[HSE06+D3] C4H8N2O2Se in P-1, uniaxial [010] strain of -1.5%: calculated min. direct gap = 3.499 eV, hole conductivity effective mass (directional harmonic mean) = 3.786 mₑ, uniaxial stress (+ tensile, − compressive) = -0.107 GPa
[N12-SX] Ba2ZnAsSb in Cmc2_1: calculated min. direct gap = 1.167 eV
[PBEsol] Zn2SnSiAs4 in I-42m (remark: doubtful: the gap is so narrow that the bands may be crossed or inverted): calculated min. direct gap = 0.029 eV
[r2SCAN] lead bromide (PbBr2) in R-3m: calculated min. direct gap = 2.948 eV; vs expt.: PbBr2 (Pnma): optical gap 3.93 eV (8 K, two-photon excitation spectroscopy)
[r2SCAN] BaSrTl2I6 in R3, uniaxial [0001] strain of +3%: calculated min. direct gap = 3.859 eV
[LDA] In3GaN4 in R-3m, under 5 GPa: calculated min. direct gap = 0.520 eV
[LDA] C16Co2F24S8 in P-1: calculated min. direct gap = 0.593 eV
[HSE06+D3] C20H17ClN2O4 in P1: calculated min. direct gap = 4.286 eV
[HSE06+D3(BJ)] Hf3TiSe8 in R-3m: calculated min. direct gap = 0.700 eV
[HSE12s] Cd6SnO8 in Fm-3m, at 2 GPa: calculated min. direct gap = 1.792 eV
[vdW-DF2] B5P2Bi2Sb in R3m, (11-20)-plane biaxial strain: -1.2%: calculated min. direct gap = 0.425 eV
[r2SCAN+rVV10] In2TiSe3 in P2_1/m, lattice parameters set to In2ZrSe3 values (remark: doubtful: the gap is so narrow that the bands may be crossed or inverted): calculated min. direct gap = 0.070 eV